Computed values

[OFR2] orthorhombic ordered PbMg0.5Zn0.5Se2 [No. 47] (remark: doubtful: it includes the strain energy of another functional's geometry): E_form = -0.60 eV atom⁻¹
[HSE06+D3(BJ)] C8H9N3O2Se2 [P-1]: volume = 10.7 Å³/atom
[EV93] BaGaCuS3 [Cmcm] (remark: doubtful: the gap is so narrow that the bands may be crossed or inverted): calculated minimum direct band gap = 0.086 eV
[DFT (PBEsol)] monoclinic Hf2FeSi2 [No. 12]: a = 9.672 angstrom, b-axis lattice constant = 3.859 angstrom, length of lattice vector c = 9.291 angstrom, crystal density = 10.22 g/cc, avg. NN distance rNN = 2.426 angstrom, angle between the a and c axes of the conventional cell = 118.5 °
[HSE06 hybrid DFT] tetragonal TmBi2O4Cl [No. 123]: density of states within about 0.2 eV of the Fermi energy = 0.376 states/eV per atom, spin polarisation near the Fermi level = -100 %, maximum atom-resolved spin moment = 1.944 μB
[DFT (PBEsol)] tetragonal CsCaBi [No. 129], at 3 GPa (remark: doubtful: two programs disagree under PBEsol): electron effective mass m* = 0.17 m_e
[PET-OMat-S+D3(BJ) (machine-learned potential)] CuCN [P6mm]: volume = 14.2 Å³/atom
[DFT-LDA] orthorhombic ordered TiNBr0.5I0.5 [No. 25], constrained to the Hf2N2BrI lattice: calculated energy band gap = 0.00 eV
[r2SCAN meta-GGA] tetragonal Ce2PdIn8 [No. 123], -1.5% [100] uniaxial strain: density of states within about 0.4 eV of the Fermi energy = 0.841 states/eV per atom, spin polarisation near the Fermi level = 49.31 %, maximum atom-resolved spin moment = 0.864 μB
[HSE06 hybrid DFT] tetragonal CuTa2O6 [No. 113]: maximum atom-resolved spin moment = 0.799 μB
[PET-OMAD-S (machine-learned potential)] rhombohedral PbSnO3 [No. 167], at 6 GPa: volume = 13.0 Å³/atom; vs expt.: PbSnO3 (Fd-3m) at ambient pressure: volume 15.39 Å³/atom (diffraction)
[HSE06 hybrid DFT] GdPtAl4Ge2 [R-3m]: density of states within about 0.2 eV of the Fermi energy = 0.161 states/eV per atom, spin polarisation near the Fermi level = 16.37 %, maximum atom-resolved spin moment = 7.117 μB
[r2SCAN meta-GGA] tetragonal Co4Ga3Sn [No. 123], +1.5% [100] uniaxial strain: volume = 12.4 Å³/atom
[TASK] monoclinic C5H13Cl3N2Zn [No. 4], at 4 GPa: calculated energy band gap = 7.34 eV
[PET-OMat-S (machine-learned potential)] hexagonal Pu2O3: C44 = 46.60 GPa, isotropic Poisson ratio (VRH) = 0.359, longitudinal sound speed in the polycrystalline material = 3.869 km s⁻¹, transverse elastic wave velocity in the polycrystal = 1.815 km s⁻¹, Debye temperature from elastic constants = 249.0 K
[DFT-LDA] monoclinic CoPtBr6 [No. 12], (010)-layered antiferromagnetic order: maximum atom-resolved spin moment = 2.293 μB
[SevenNet-0 (machine-learned potential)] brownmillerite Sr2In2O5 [Ima2], -1% uniaxial strain along [010]: strain energy = 0.604 meV per atom, σ (uniaxial, tension positive) = -1.188 GPa
[vdW-DF3-opt1] La2Rh3Hg [R-3m]: density of states within about 0.2 eV of the Fermi energy = 0.697 states/eV per atom
[DFT (PBEsol)] rhombohedral NaIn4I5 [No. 166]: Debye temperature from elastic constants = 119.2 K
[rVV10] triclinic C6H14N4O4Te2 [No. 2], at 1 GPa: lowest optical phonon frequency at Γ (imaginary shown as negative) = 46.20 1/cm
[DFT (PBEsol)] tetragonal V7Ru [No. 139]: density of states within about 0.2 eV of the Fermi energy = 1.077 states/eV per atom, Voigt–Reuss–Hill shear modulus = 60.86 GPa, E_VRH = 167.2 GPa, C11 = 294.5 GPa, C12 = 204.6 GPa, C13 = 159.6 GPa
[DFT (PBEsol)] tetragonal In3Sb2As [No. 139]: volume = 25.8 Å³/atom
[rigid-ion Morse (force field)] SrZnO2 [R-3m] (remark: doubtful: it relaxed to a cell whose proportions differ from the given one's by over 8%): C11 = 54.09 GPa, C12 = 22.19 GPa, C13 = 34.89 GPa, C33 = 205.2 GPa, C44 = -36.31 GPa
[r2SCAN meta-GGA] spinel Mg2GeO4: E_form = -2.62 eV atom⁻¹